Within HSE12s, a Ga substitutional on Si (Ga_Si) in SrAuSi (P-6m2, #187) (1 in 8) is found to have a DOS within ~0.4 eV of EF of 0.471 states/eV per atom.

Within WC, a neutral N self-interstitial (N_i) in Zr6CN (P-31c, #163) (32-atom cell) is found to have a DOS within ~0.4 eV of EF of 0.891 states/eV per atom.

A neutral interstitial N atom (N_i) in La8SiSb5 (I-4, #82) (28-atom cell) was studied in GGA-PBEsol, where its DOS within ~0.4 eV of EF equals 0.776 states/eV per atom.

Neutral Pt on the Cu site (Pt_Cu) (next to 3 Cu and 5 Pt) in Y2Pt5Cu5 (Pmmm, #47) (24-atom cell) was studied in r²SCAN, where its DOS within ~0.4 eV of EF equals 0.390 states/eV per atom.

Within rMS-RPBEl, TaCr2 (Fd-3m) is found to have a DOS within ~0.4 eV of EF of 0.990 states/eV per atom.

Within r²SCAN+SOC, NiAg11Sn4 (Pmm2, #25) is found to have a DOS within ~0.4 eV of EF of 0.325 states/eV per atom.

Within GFN1-xTB (tight binding), Nb5PdSe8 (Pm) (middle pair) is found to have a DOS within ~0.4 eV of EF of 1.168 states/eV per atom.

Within mBEEF, a Cu substitutional on Co (Cu_Co) in full-Heusler MnCo2Al (25% Cu) is found to have a DOS within ~0.4 eV of EF of 0.340 states/eV per atom, a spin polarisation in the vicinity of the Fermi level of 38.53 %, a total magnetization of the cell of 9.958 μB and a maximum spin magnetic moment on a single atom of 3.318 μB.

Within HISS, an Au substitutional on Si (Au_Si) in beta-zirconium monosilicide (1 in 12) is found to have a DOS within ~0.4 eV of EF of 0.304 states/eV per atom.

Within LDA, C38-type manganese aluminum germanide is found to have a DOS within ~0.4 eV of EF of 0.463 states/eV per atom, a spin polarisation in the vicinity of the Fermi level of 3.62 % and a maximum spin magnetic moment on a single atom of 2.418 μB. As measured, it has an ordered moment of 1.4 μB (powder, for Mn, neutron diffraction).

Within HISS, a Ta substitutional on Zr (Ta_Zr) (site 2 of 2) in D024 ZrPt3 (P6_3/mmc, #194) (1 in 8) is found to have a DOS within ~0.4 eV of EF of 0.140 states/eV per atom.

Within HISS, a Mn substitutional on Pt (Mn_Pt) in A15 Cr3Pt (Pm-3n, #223) (1 in 8) (remark: doubtful: the cells may differ in a second way, such as a distortion that only some of them made, so their differences needn't come from the stated change) is found to have a DOS within ~0.4 eV of EF of 0.633 states/eV per atom.

An Au substitutional on Cu (Au_Cu) in Hf4RhCu (P4/mmm, #123) (1 in 4) was studied in LDA, where its DOS within ~0.4 eV of EF equals 0.694 states/eV per atom.

Within r²SCAN, a Ru substitutional on Si (Ru_Si) in tantalum disilicide (P3_212, #153) (1 in 18) is found to have a DOS within ~0.4 eV of EF of 0.358 states/eV per atom.

Within GGA-PBEsol, MnFe3Co3Pt (P4mm) (remark: not the ground state) is found to have a DOS within ~0.4 eV of EF of 1.295 states/eV per atom, a spin polarisation in the vicinity of the Fermi level of -2.58 % and a maximum spin magnetic moment on a single atom of 2.931 μB.

Ta substituting for Nb (site 2 of 3) in Nb5Ir7 (Pmm2) (10% Ta) was studied in HSE, where its DOS within ~0.4 eV of EF equals 0.633 states/eV per atom.